First-principles data

Crystal; Symmetry; Case; experiment; Method; Remark; Result
orthorhombic YAlO3; -; -; -; HSE06; -; calculated band gap 7.36 eV
spinel MgCr2O4; -; -; formation enthalpy -426.3 kcal/mol, or -2.641 eV/atom (298 K); PBEsol; -; formation energy -2.24 eV/atom
P2Se3; No. 12; -; -; r2SCAN+rVV10; -; "density 4.35 g/cm³; energy above competing phases 82 meV/atom; cohesive energy 3.03 eV/atom"
KSrBr3; No. 148; (10-17) facet; -; r2SCAN+rVV10; -; surface energy 0.24 J/m2
BaDy2NiO5; No. 71; -; -; r2SCAN+U; -; formation energy -3.16 eV/atom
kolbeckite (ScPO4·2H2O); -; (001) facet; -; r2SCAN+rVV10; -; surface energy 0.55 J/m2
B2O3-II; -; -; B2O3 (phase not stated): formation enthalpy -1263.6 kJ/mol (298 K); r2SCAN; -; formation energy -2.53 eV/atom
CdIn2SiAs4; No. 82; -; -; r2SCAN; -; bulk modulus 62 GPa
Sr3Fe2O7; No. 63; -; -; r2SCAN; -; "shear modulus 80 GPa; Young's modulus 201 GPa"
rock-salt NaCl; Fm-3m; -; -; diffusion Monte Carlo on cohesion (with LDA's fixed nodes, against r2SCAN+rVV10); -; correction by diffusion Monte Carlo to the cohesive energy -0.02 eV per atom
Hf4NiSi; No. 124; -; -; r2SCAN; -; calculated band gap 0.00 eV
Sr4NdMn5O15; No. 12; -; -; r2SCAN; 4f moments left out; "largest atomic moment 2.67 μB; magnetisation 0.00 T; size of the spin polarisation at Fermi level 0.00 %; lead of parallel spins over the best other order -32 meV per magnetic atom"
FeTiSbO6; No. 102; -; -; r2SCAN+U; -; volume 10.9 Å³/atom
Co3Ga2Ge; No. 65; -; -; r2SCAN; -; volume 11.7 Å³/atom
La2NiRhO6; No. 14; -; -; r2SCAN+U; -; "density 7.24 g/cm³; energy above competing phases -26 meV/atom"
Zr3Fe8Cu; No. 160; -; -; r2SCAN; -; formation energy -0.09 eV/atom
ramsdellite MnO2; -; -; volume 9.85 Å³/atom (diffraction); r2SCAN; -; volume 9.9 Å³/atom
MnSc2O4; No. 227; -; -; r2SCAN+U; -; bulk modulus 157 GPa
Cu4ZrSe4; No. 10; -; -; r2SCAN; -; "shear modulus 24 GPa; Young's modulus 65 GPa"
CaAg2O4; No. 88; -; -; HSE06; -; "bulk modulus in HSE06 108.1 GPa; shear modulus in HSE06 51 GPa; Young's modulus in HSE06 133 GPa"
SiP; No. 194; -; -; r2SCAN+rVV10; -; bulk modulus 42 GPa
POBr2F; Pnma; (110) surface; -; r2SCAN+rVV10; -; surface energy 0.12 J/m2
Mn3SnC; No. 221; -; -; r2SCAN; -; "shear modulus 62 GPa; Young's modulus 153 GPa"
half-Heusler MgCuSb; No. 216; (110) facet; -; r2SCAN; -; surface energy 0.83 J/m2
NdSb3Te6; No. 11; -; -; HSE06; 4f levels left out; "calculated least direct gap 0.84 eV; calculated band gap with spin-orbit coupling 0.61 eV"
Li2CuO2; No. 71; double counting: following, bands: pbesol, kelvin: 600; -; PBEsol+DMFT at 600 K, paramagnetic; -; "paramagnet's largest lasting local moment along one axis by DMFT 0.86 μB; largest instantaneous local moment along one axis by DMFT 0.95 μB"
Mn5Ga2Al; I4/mmm; (114) surface; -; r2SCAN; -; work function 4.52 eV
MnIr4; No. 87; -; -; r2SCAN; -; "largest atomic moment 3.54 μB; magnetisation 0.00 T; size of the spin polarisation at Fermi level 0.00 %; lead of parallel spins over the best other order -109 meV per magnetic atom"
YNb2O5N; No. 1; -; -; r2SCAN; -; formation energy -2.91 eV/atom
Ta2BeSi; No. 11; (11-2) facet; -; r2SCAN; -; surface energy 2.72 J/m2
monoclinic K2TeCl6; -; -; -; r2SCAN+rVV10; -; "shear modulus 6 GPa; Young's modulus 15 GPa"
NaAlP; C2/m; (001) surface; -; r2SCAN; -; surface energy 0.27 J/m2